Computed values

Q: What does MACE-MPA-0 (machine-learned potential) give for hexagonal Y2InGaO6 [No. 187] (remark: without LO-TO splitting)?
A: The top zone-centre optical mode is 689 cm⁻¹.

In the lab, unstrained In0.4Ga0.6As (alloy, F-43m) shows a highest zone-centre phonon of 260 cm⁻¹ (far-infrared reflectivity).
Task: estimate the MACE-MPA-0 (machine-learned potential) result for In2Ga3As5 [I-4m2] (+2.25% uniaxial strain along [110]) (remark: without LO-TO splitting).
Answer: top zone-centre optical mode 241 cm⁻¹

Q: What does PBE give for hexagonal NaNbS2 [No. 194] (biaxially strained by -1.2% in the (10-10) plane) (remark: without LO-TO splitting)?
A: The top zone-centre optical mode is 411 cm⁻¹.

Q: What does PBEsol give for La2InGaO6 [R3] (remark: without LO-TO splitting)?
A: The top zone-centre optical mode is 583 cm⁻¹.